## orthorhombic magnesium germanium nitride, ε_biax = +2% in the (100) plane
LDA results
theoretical smallest direct gap: 2.768 eV
observed: MgGeN2 (Pna21): band gap = 4.28 eV (film, optical transmittance)

## InS (indium(II) sulfide), free-standing 2D crystal, at the lattice parameters of InSe
PBE0@PBE results
theoretical smallest direct gap: 2.772 eV

## monoclinic ordered Ta₀.₅Nb₀.₅VO₅ (Pm)
HSE06 results
theoretical smallest direct gap: 3.286 eV

## rhombohedral lithium bismuth niobium oxide Li₂BiNbO₆ (R3)
HSE06 results
theoretical smallest direct gap: 2.833 eV

## GeSi5C6 (P3m1), on the lattice of SnSi5C6
PBE0@PBE results
theoretical smallest direct gap: 4.742 eV

## K2PbO3 (Cmcm)
PBE results
theoretical smallest direct gap: 0.845 eV

## orthorhombic As₂O₃ (arsenious oxide) (Fdd2)
PBEsol results
theoretical smallest direct gap: 3.495 eV
observed: As2O3 (monoclinic, P21/c): band gap = 4.0 eV

## trigonal C₂SiZr (P3m1)
HSE06 results
theoretical smallest direct gap: 1.344 eV

## rhombohedral ordered Mg₀.₅Zn₀.₅O (R-3m), ε_biax = +2% in the (0001) plane
HSE06@PBE results
theoretical smallest direct gap: 4.210 eV
observed: Mg0.5Zn0.5O (alloy, P63mc): band gap = 4.5 eV (film)

## rhombohedral ordered Ga₁.₅In₀.₅O₃ (R3)
PBE0 results
theoretical smallest direct gap: 4.356 eV
observed: Ga1.5In0.5O3 (alloy, monoclinic beta-Ga2O3 type (dominant), C2/m): band gap = 4.55 eV (film)

## Na2TaNbO6 (Pmm2)
HSE06@PBE results
theoretical smallest direct gap: 4.024 eV

## InGa2AlO6 (Cm)
HSE06@PBE results
theoretical smallest direct gap: 4.240 eV

## zero-dimensional perovskite Cs4PbBr6 (R-3c)
PW91 results
theoretical smallest direct gap: 3.897 eV
observed: optical gap = 3.9 eV (Pb2+ A-band transition energy)

## monoclinic CaZrO₃ (calcium zirconium trioxide) (Cm)
PBE results
theoretical smallest direct gap: 3.157 eV

## antifluorite dirubidium selenide (Fm-3m), ε_biax = +0.8% in the (110) plane
GW (G0W0@PBE) results
theoretical smallest direct gap: 3.484 eV

## trigonal Mg₄O₈SiTi (P3m1)
r²SCAN results
theoretical smallest direct gap: 5.132 eV

## α-bismuth iron oxide, at 1.5 gigapascals
HSE06 results
theoretical smallest direct gap: 3.291 eV
largest spin moment on one atom: 4.126 μB
observed: BiFeO3 (perovskite, R3c) at ambient pressure: ordered moment = 3.7 μB (for Fe, neutron diffraction)

## tetragonal ordered PbSn₀.₅Ge₀.₅F₄ (P4mm)
HSE06@PBE results
theoretical smallest direct gap: 4.373 eV

## monoclinic hafnium platinum sulfide HfPtS₄ (P2/m), ε_biax = +1.5% in the (100) plane
rev-vdW-DF2 results
theoretical smallest direct gap: 0.987 eV

## cubic ordered Sc₀.₇₅In₀.₂₅N (P-43m), ε_biax = +1% in the (111) plane
GW (G0W0@PBEsol) results
theoretical smallest direct gap: 2.869 eV

## rhombohedral silver indium gold sulfide Ag₆InAuS₄ (R-3)
PBE results
theoretical smallest direct gap: 0.789 eV

## tetragonal ordered BaHf₀.₅Zr₀.₅O₃ (P4/mmm)
HSE06@PBE results
theoretical smallest direct gap: 5.351 eV

## tetragonal SiS2 (I-42d)
revPBE results
theoretical smallest direct gap: 2.980 eV

## rhombohedral calcium aluminum zirconium oxide CaAl₂ZrO₆ (R32), at 3 gigapascals
HSE06@PBE results
theoretical smallest direct gap: 5.727 eV